{"formula": "delafossite CuScO2", "sg": "R-3m", "xc": "BLYP", "volume [A^3/atom]": 13.5, "experiment": "volume 12.75 Å³/atom (diffraction)"}
{"formula": "SnSi3O8", "sg": "Immm", "xc": "PBE", "volume [A^3/atom]": 9.2}
{"formula": "ordered W0.5Mo0.5N", "sg": "P-6m2", "xc": "PBE", "volume [A^3/atom]": 10.3}
{"formula": "AlB2-type ZrB2", "sg": "P6/mmm", "xc": "LDA", "volume [A^3/atom]": 9.9, "experiment": "volume 10.18 Å³/atom (diffraction)"}
{"formula": "wurtzite BeSe", "xc": "PBEsol", "volume [A^3/atom]": 16.8}
{"formula": "AlN", "xc": "PBEsol", "volume [A^3/atom]": 10.5, "experiment": "volume 10.43 Å³/atom (diffraction)"}
{"formula": "PbSnSe2", "sg": "R-3m", "xc": "PET-OMat-S (machine-learned potential)", "volume [A^3/atom]": 28.9}
{"formula": "beta1-Ni3Si", "case": "-2.4% uniaxial strain along [110]", "xc": "PET-OMat-S (machine-learned potential)", "volume [A^3/atom]": 10.6}
{"formula": "NaCl-type RbBr", "xc": "PBEsol", "volume [A^3/atom]": 40.1, "experiment": "volume 40.65 Å³/atom (diffraction)"}
{"formula": "VN", "sg": "P-62m", "xc": "PBE", "volume [A^3/atom]": 9.4, "experiment": "VN (Fm-3m): volume 8.79 Å³/atom (diffraction)"}
{"formula": "Al3PAs2", "sg": "I-4m2", "xc": "LDA", "volume [A^3/atom]": 21.5}
{"formula": "GaAlAs2", "sg": "R-3m", "xc": "PBEsol", "volume [A^3/atom]": 18.5}
{"formula": "MgGeP2", "sg": "I-42d", "xc": "LDA", "volume [A^3/atom]": 21.4}
{"formula": "Ti2TaC2N", "sg": "P-3m1", "xc": "LDA", "volume [A^3/atom]": 9.9}
{"formula": "LaNbSe4", "sg": "C2/c", "xc": "r2SCAN", "volume [A^3/atom]": 26.9}
{"formula": "NaLi2P", "sg": "Fm-3m", "xc": "PET-OMat-S (machine-learned potential)", "volume [A^3/atom]": 15.2}
{"formula": "TiAlN2", "sg": "P4/nmm", "xc": "PBEsol", "volume [A^3/atom]": 8.8}
{"formula": "Ga3NP2", "sg": "P3m1", "xc": "SevenNet-0 (machine-learned potential)", "volume [A^3/atom]": 18.1}
{"formula": "perovskite CsCaF3", "xc": "PET-OMAD-S (machine-learned potential)", "volume [A^3/atom]": 18.1}
{"formula": "YScIn2N4", "sg": "R3m", "xc": "PBEsol", "volume [A^3/atom]": 12.6}
{"formula": "Ti3Sb", "sg": "Pm-3n", "xc": "PBEsol", "volume [A^3/atom]": 17.1, "experiment": "volume 17.76 Å³/atom (diffraction)"}
{"formula": "AlAs", "case": "-0.8% uniaxial strain along [001]", "xc": "GFN1-xTB (tight binding)", "volume [A^3/atom]": 21.7, "experiment": "unstrained AlAs (F-43m): volume 22.67 Å³/atom (diffraction)"}
{"formula": "β-LiPb", "sg": "Pm-3m", "xc": "PBE+D3", "volume [A^3/atom]": 22.5, "experiment": "volume 21.84 Å³/atom (diffraction)"}
{"formula": "NiAs-type SnCu", "case": "+2% uniaxial strain along [0001]", "xc": "SevenNet-0 (machine-learned potential)", "volume [A^3/atom]": 19.5, "experiment": "unstrained SnCu (P63/mmc): volume 19.33 Å³/atom (diffraction)"}
{"formula": "ZnO", "sg": "F-43m", "xc": "r2SCAN", "volume [A^3/atom]": 11.9, "experiment": "ZnO (P63mc): volume 11.90 Å³/atom (293 K, diffraction)"}
{"formula": "rhombohedral GeTe", "case": "-1% uniaxial strain along [1-100]", "xc": "PBEsol", "volume [A^3/atom]": 26.1, "experiment": "unstrained GeTe (Fm-3m): volume 27.27 Å³/atom (diffraction)"}
{"formula": "ordered Ga0.25Al0.75N", "sg": "I-42m", "case": "-4.5% biaxial strain in the (100) plane", "xc": "SevenNet-0+D3(BJ) (machine-learned potential)", "volume [A^3/atom]": 10.2}
{"formula": "rock-salt LaAs", "sg": "Fm-3m", "xc": "SCAN", "volume [A^3/atom]": 29.6, "experiment": "volume 28.72 Å³/atom (diffraction)"}
{"formula": "La3LuS4", "sg": "Pm-3m", "xc": "PBEsol", "volume [A^3/atom]": 23.2}
{"formula": "SrMg2Sb2", "sg": "C2/m", "xc": "LDA", "volume [A^3/atom]": 28.6, "experiment": "SrMg2Sb2 (P-3m1): volume 29.96 Å³/atom (diffraction)"}
{"formula": "ordered Sn0.25Si0.75", "sg": "R3m", "xc": "SCAN", "volume [A^3/atom]": 23.4}
{"formula": "antiperovskite ZnCNi3", "xc": "PET-OMat-S (machine-learned potential)", "volume [A^3/atom]": 10.6}